DFT results

Within HISS, AuSb2S2 (P2_1/m) is found to have a theoretical band gap of 0.00 eV. Nb3CAs (Cmcm) was studied in PBEsol+DMFT, where its theoretical band gap equals 0.00 eV. a (100)-oriented Al2Ru surface (Fddd) (10.6 Å film) was studied in HSE12, where its theoretical band gap equals 0.00 eV. In the lab, bulk Al2Ru (Fddd) shows a band gap of 0.3 eV (polycrystal, 95% dense, Arrhenius fit of resistivity above 500 K). BiInRb2Br5Cl (P1) was studied in SOGGA11-X, where its theoretical band gap equals 3.88 eV. Within HSE06, a (11-20)-oriented WTaC2 surface (P-6m2) (5.9 Å film) is found to have a theoretical band gap of 0.00 eV. Sn8Ru (P-62m) was studied in HSE06, where its theoretical band gap equals 0.00 eV. Within HSE06, a (100)-oriented RhNbBaAs2 surface (I-4m2) (10.2 Å film) is found to have a theoretical band gap of 0.00 eV. Within HSE06, Ti2NbCN2 (I4mm) is found to have a theoretical band gap of 0.00 eV. Within PBEsol+D3(BJ), the (100) surface of In2S3 (Imm2) (11.8 Å film) is found to have a theoretical band gap of 1.75 eV. In the lab, bulk In2S3 (I41/amd) shows a band gap of 2.1 eV. a (100)-oriented dittmarite-type KH2NiPO5 surface (11.0 Å film) was studied in HSE06, where its theoretical band gap equals 4.48 eV. Within LAK, InAu2BSe4 (I-4) is found to have a theoretical band gap of 0.16 eV. a (010)-oriented Ag2Cr2SbS6 surface (C2/m) (5.4 Å film) was studied in HISS, where its theoretical band gap equals 1.03 eV. A slab model of the (11-20) surface of PdMg3 (about 12 Å thick, with Au for the outermost Mg) was studied in rev-vdW-DF2, where its theoretical band gap equals 0.00 eV. NiIr (I4_1/amd) was studied in r2SCAN+rVV10, where its theoretical band gap equals 0.00 eV. Within N12-SX, the (110) surface of InAlAsSb (Pmn21) (7.5 Å film) is found to have a theoretical band gap of 1.80 eV. La2AlSi (P21/m) was studied in AM05, where its theoretical band gap equals 0.00 eV. Within HSE06, TaAs2 (tantalum diarsenide) (C2/m) is found to have a theoretical band gap of 0.00 eV. AlAsO4 (aluminum orthoarsenate) (P2_1) was studied in HSE06, where its theoretical band gap equals 6.28 eV. Within HSE06, the (001) surface of Ca5Pd2 (C2/c) (3.8 Å film) is found to have a theoretical band gap of 0.00 eV. a (100)-oriented BiSr2RbO5 surface (Immm) (4.2 Å film) was studied in HISS+SOC, where its theoretical band gap equals 3.73 eV. The (11-20) surface of Hg2Zn2S3Te (P3m1) (10.1 Å film) was studied in HSE06, where its theoretical band gap equals 1.44 eV. Within r²SCAN, the (001) surface of V7W2Mo2 (C2/m) (5.7 Å film) is found to have a theoretical band gap of 0.00 eV. Rh4Mo (I4/mmm) was studied in HSE06, where its theoretical band gap equals 0.00 eV. Sr6Se2TeS3 (Cm) was studied in GW (G0W0@r2SCAN), where its theoretical band gap equals 3.36 eV.